First-principles data

Q: What does GGA-PBEsol give for Ta2W (Fmmm, orthorhombic)?
A: The density of states within about 0.2 eV of the Fermi energy is 0.922 states/eV per atom and the average Fermi velocity is 5.619 10⁵ m/s.

Q: What does GGA-PBEsol give for CoNaF3 (Cmcm, orthorhombic) (remark: doubtful)?
A: The density of states within about 0.2 eV of the Fermi energy is 0.963 states/eV per atom.

Q: What does GGA-PBEsol give for FeSc6Sb2 (P-62m, hexagonal) (-2% isotropic strain within the (0001) plane)?
A: The density of states within about 0.2 eV of the Fermi energy is 0.926 states/eV per atom, the E_strained − E_unstrained is 8.211 meV atom⁻¹ and the average in-plane normal stress (+ tensile, − compressive) is -3.139 GPa.

Task: estimate the GGA-PBE result for SnZnPt2 (F-43m, cubic) (at p = 16 GPa).
Answer: density of states within about 0.2 eV of the Fermi energy 0.455 states/eV per atom and average Fermi velocity 7.422 10⁵ m/s

Q: What does GGA-PBE give for Hf2N (P42/mnm) (+1.2% biaxial strain in the (110) plane)?
A: The density of states within about 0.2 eV of the Fermi energy is 0.423 states/eV per atom.

Q: What does PW91 give for Nb2S5 (I4/mmm, tetragonal) (at p = 7.5 GPa)?
A: The density of states within about 0.2 eV of the Fermi energy is 0.376 states/eV per atom.

Q: What does r²SCAN give for WTaAs2 (Pmm2, orthorhombic) (uniaxially strained by -0.5% along [001])?
A: The density of states within about 0.2 eV of the Fermi energy is 0.378 states/eV per atom and the average Fermi velocity is 4.642 10⁵ m/s.

Task: estimate the GGA-PBE result for SnGe7 (Cm, monoclinic) (-2% isotropic strain within the (001) plane).
Answer: density of states within about 0.2 eV of the Fermi energy 0.042 states/eV per atom, E_strained − E_unstrained 7.330 meV atom⁻¹ and average in-plane normal stress (+ tensile, − compressive) -2.370 GPa

Q: What does GGA-PBEsol give for Al2Cu2Pd2Au3 (P3m1, trigonal)?
A: The density of states within about 0.2 eV of the Fermi energy is 0.344 states/eV per atom.

Q: What does DFT-LDA give for TaMoS2Se2 (P-6m2) (+1.5% biaxial strain in the (0001) plane) (remark: doubtful: the average over energy may be far from the value at the Fermi level itself, and can even change the other way)?
A: The density of states within about 0.2 eV of the Fermi energy is 0.437 states/eV per atom.

Q: What does DFT-LDA give for Mo (Im-3m)?
A: The density of states within about 0.2 eV of the Fermi energy is 0.614 states/eV per atom, the average Fermi velocity is 8.195 10⁵ m/s, the directionally averaged bare plasma frequency is 9.066 eV and the directionally averaged resistivity–mean free path product is 5.668 10⁻¹⁶ Ω m².
Experiment gives it a plasma energy of 7.5 eV. Experiment gives Mo (Im-3m) a product of resistivity and mean free path of 7.7 10⁻¹⁶ Ω m² (film, 295 K, by Fuchs' model, Fuchs-Sondheimer fit of resistivity against thickness).

Task: estimate the DFT-LDA result for MoNbS2Se2 (P-6m2, hexagonal) (+3% isotropic strain within the (0001) plane).
Answer: density of states within about 0.2 eV of the Fermi energy 0.523 states/eV per atom